First-principles data

DFT-PBEsol run on collapsed tetragonal CaFe2As2(101) slab, 11.0-Å-thick slab (remark: doubtful) finished: average DOS within approximately ±0.2 eV of the Fermi level = 1.044 states/eV per atom
DFT (LDA) run on LiOH, sheet finished: valence band maximum below the vacuum level = 5.37 eV
DFT (LDA) run on ordered PtGe0.5Si0.5 (space group No. 51) finished: average DOS within approximately ±0.4 eV of the Fermi level = 0.206 states/eV per atom
PBE+D3(BJ) run on chromium molybdenum oxide CrMoO6 (space group No. 6) (remark: doubtful) finished: a-axis lattice constant = 4.241 Å, lattice constant c = 4.945 Å
DFT-PBE run on orthorhombic ZnSb (space group Pbca), (010) surface, 11.5 Å film finished: EA = 3.96 eV
DFT-r2SCAN run on ordered In0.5Ga0.5As(100) slab (space group No. 31), 8.3-Å-thick slab finished: average nearest-neighbor distance ⟨d_NN⟩ = 2.479 Å, film thickness measured between the outermost atomic centers = 6.948 Å, shortest interatomic distance = 2.406 Å
PET-OMAD-S (machine-learned potential) run on AlB4Sb5 (space group Cm), Se substituting for Sb (site 2 of 5), 1 in 15 finished: substitutional energy = 0.69 eV
MACE-MPA-0+D3(BJ) (machine-learned potential) run on ScSbSe2Te (space group R3m) finished: bulk modulus B = 40 GPa
SevenNet-0+D3(BJ) (machine-learned potential) run on HInO2 (space group Pmn21), (100) surface, 8.1 Å film finished: surface formation energy = 1.40 J/m2
DFT-PBEsol run on intermetallic AuAlGa (space group No. 216) finished: heat of formation = -0.35 eV atom⁻¹
DFT-r2SCAN run on rutile-type RuO2, W_Ru, 1 of 8 replaced finished: average DOS within approximately ±0.4 eV of the Fermi level = 0.553 states/eV per atom
DFT-PBE run on Mo2Fe, (001) film, about 13 Å thick ({110} on the underlying cubic axes), with Re for the outermost Mo finished: average nearest-neighbor distance ⟨d_NN⟩ = 2.571 Å, distance between the outermost atomic planes = 10.49 Å, shortest interatomic distance between a substituted site and the remainder of the film = 2.542 Å
DFT-PBEsol run on nickel palladium antimonide Ni2PdSb4 (space group No. 12), (001) face, 10.6-Å-thick slab finished: average DOS within approximately ±0.2 eV of the Fermi level = 0.566 states/eV per atom
revPBE run on cobalt boride CoB4 (space group No. 58) finished: average DOS within approximately ±0.2 eV of the Fermi level = 0.434 states/eV per atom
DFT-PBEsol run on B1 LiCl finished: Hill-averaged shear modulus G_H = 23.73 GPa, aggregate Young's modulus Y (VRH) = 58.09 GPa, c11 = 63.48 GPa, c12 = 20.89 GPa, c44 = 25.50 GPa, Poisson's ratio (Voigt–Reuss–Hill average) = 0.224 [observed: shear modulus 19.3 GPa, Young's modulus 47.97 GPa (NaCl structure, polycrystal, 298 K, Voigt-Reuss-Hill average of single-crystal constants, from single-crystal elastic constants), C11 49.4 GPa (300 K), C12 22.6 GPa (300 K), C44 24.6 GPa (rock-salt, single crystal, 298 K), Poisson's ratio 0.248 (NaCl structure, polycrystal, 298 K, Voigt-Reuss-Hill average of single-crystal constants, from single-crystal elastic constants)]
HSE06@PBE run on lanthanum yttrium oxide LaYO3 (space group No. 156) finished: calculated minimum vertical band gap = 6.332 eV